DFT results

Ca$_3$Cl$_2$Fe$_2$O$_5$ [Cmme, #67]
functional: r2SCAN+U
magnetic moment: 0.00 Bohr magnetons per atom

Hg$_3$O$_2$ [P$\bar{1}$, #2]
functional: PBEsol
enthalpy of formation: -0.28 eV per atom

Ca$_3$Mn$_4$O$_{14}$Sr$_3$ [Cm, #8]
functional: r²SCAN
mean atomic volume: 11.5 A^3/atom

Nb$_2$O$_8$Sr$_3$ [R$\bar{3}$m, #166]
functional: PBE
mean atomic volume: 16.2 A^3/atom

As$_2$SrZr [R$\bar{3}$m, #166]
functional: HSE06
enthalpy of formation: -1.31 eV per atom

PoTe$_2$ [P$\bar{3}$m1, #164]
functional: r2SCAN+rVV10
density: 7.26 g/cm3
formation energy ΔE$_{cp}$ relative to the most competing phases: -13 meV/atom
E$_{coh}$ per atom: 2.50 eV per atom

BeCN$_2$ [I$\bar{4}$m2, #119]
functional: PBEsol, at 300 K with vibrations
mean atomic volume at T = 300 K from the PBEsol functional with lattice vibrations: 9.53 A^3/atom

cinnabar mercuric telluride
functional: rev-vdW-DF2
magnetic moment: 0.00 Bohr magnetons per atom

U3Si2B4 [Cmmm]
functional: r²SCAN
density: 11.49 g/cm3
E$_{coh}$ per atom: 6.03 eV per atom
electronic density of states at the Fermi level N(E$_F$): 0.768 per eV per atom

SbSI [Pnma]
functional: r²SCAN
calculated bandgap energy: 1.79 eV
experiment: band gap = 1.9 eV (powder, room-temperature diffuse reflectance)

S$_3$SeTh$_2$ [Pmc2$_1$, #26]
functional: rev-vdW-DF2
formation energy ΔE$_{cp}$ relative to the most competing phases: 7 meV/atom

Bi$_2$Br$_7$Cs [P$\bar{1}$, #2]
functional: HSEsol
calculated bandgap energy: 3.31 eV

K$_3$O$_9$OsTa$_2$ [P$\bar{3}$m1, #164]
functional: r²SCAN
enthalpy of formation: -2.44 eV per atom

CGaMn$_2$Ni [P4/mmm, #123]
functional: r²SCAN
density: 7.04 g/cm3
formation energy ΔE$_{cp}$ relative to the most competing phases: 114 meV/atom
E$_{coh}$ per atom: 4.44 eV per atom
electronic density of states at the Fermi level N(E$_F$): 0.54 per eV per atom

Hf$_2$MnO$_5$ [Cmcm, #63]
functional: PBE
mean atomic volume: 14.0 A^3/atom

BaMgO$_2$ [P4/mmm, #123]
functional: r2SCAN+U
enthalpy of formation: -2.62 eV per atom

Cs$_2$Fe$_2$O$_3$Se [P6$_3$mc, #186]
functional: r²SCAN
magnetic moment: 0.00 Bohr magnetons per atom

ScTe$_2$Th [P6$_3$/mmc, #194]
functional: r²SCAN
B$_0$: 73 GPa

caesium peroxide [I4/mmm, #139]
functional: r2SCAN+U
mean atomic volume: 28.4 A^3/atom
experiment: CsO (Immm): volume = 26.11 Å³/atom (diffraction)

Ca$_2$K$_4$Sb$_2$Te [I4/mmm, #139]
functional: HSE06
calculated bandgap energy: 2.16 eV

LiMgBN2 [I-4m2]
functional: PBE
mean atomic volume: 12.9 A^3/atom

AgFe$_2$O$_6$V [I2$_1$2$_1$2$_1$, #24]
functional: PBE
calculated smallest direct band-gap energy E$_g$,dir: 0.69 eV

β-elemental tin
functional: PBE
mean atomic volume: 28.4 A^3/atom
experiment: volume = 27.05 Å³/atom (diffraction)

Rb2P3 [Fmmm]
functional: LAK
enthalpy of formation: -0.59 eV per atom